First-principles data

When a (010)-oriented surface of LiNaH4N2 (space group Fdd2, no. 43) (10.5 Å thick film) is calculated with PBE, the electron affinity is 1.5 eV.
We ran PBEsol on ZrLi2SiO5 (space group P4/nmm, no. 129) and found that its orientationally averaged effective hole mass (harmonic average) is 1.513 mₑ.
When a (110)-oriented surface of L10 PtCo (space group P4/mmm, no. 123) (3.8 Å thick film) is calculated with PBE, the D(E) averaged from about 0.2 eV below to about 0.2 eV above E_F is 1.412 states/eV per atom, the spin polarization around the Fermi energy is -72.74 % and the maximum site-projected spin moment is 2.097 μ_B.
We ran PET-OMat-S (machine-learned potential) on 9R lithium and found that its mean atomic volume is 20 Å3/atom. When it is measured, the volume is 21.06 Å³/atom (20 K, diffraction).
When ordered Cd0.8Hg0.2S (space group R3m, no. 160) is calculated with PET-OMat-S+D3(BJ) (machine-learned potential), the mean atomic volume is 25 Å3/atom.
When NbSSe (space group P-3m1, no. 164) is calculated with LDA (remark: doubtful: it includes the strain energy of another functional's geometry), the E_form is -1.1 eV/atom.
We ran HSE06@PBE on a (11-20)-oriented surface of wurtzite indium phosphide (4.2 Å thick film) and found that its computed minimum direct energy gap is 2.686 eV. In the lab, InP (P63mc) shows a band gap of 1.42 eV (nanostructure, 300 K, photoluminescence).
When the point defect Bi_{Hf} in Mg2GeHfO6 (space group R3, no. 146) (1 out of 4) is calculated with HSE06, the computed largest gap near E_F is 2.622 eV, the computed HOMO-LUMO energy gap ΔE_HL is 1.252 eV, the total spin moment m_s of the cell is 1 μ_B and the maximum site-projected spin moment is 0.191 μ_B.
We ran PBE0@PBE on an atomically thin sheet of Sb2Se2Te (space group R-3m, no. 166) (layer count 2) and found that its computed VBM–CBM gap is 1.2 eV.
We ran PBE on the neutral point defect P_{i} in AlGa2P2Sb (space group Imm2, no. 44) (30-atom supercell at -2.25% (001) epitaxial strain ({001} in tetragonal indexing), pure-element chemical potentials) (remark: doubtful: it includes the strain energy of another functional's geometry) and found that its formation energy is 2.7 eV.
We ran PBEsol on the neutral point defect Nb_{Ta} in NbTaVC3 (space group P-1, no. 2) (24-atom host supercell, chemical potentials taken from the elemental phases) and found that its formation energy is 0.1 eV.
When the (11-20) surface of Si3C (space group R3m) (5.1 Å film) is calculated with PBE, the D(E) averaged from about 0.2 eV below to about 0.2 eV above E_F is 0.381 states/eV per atom.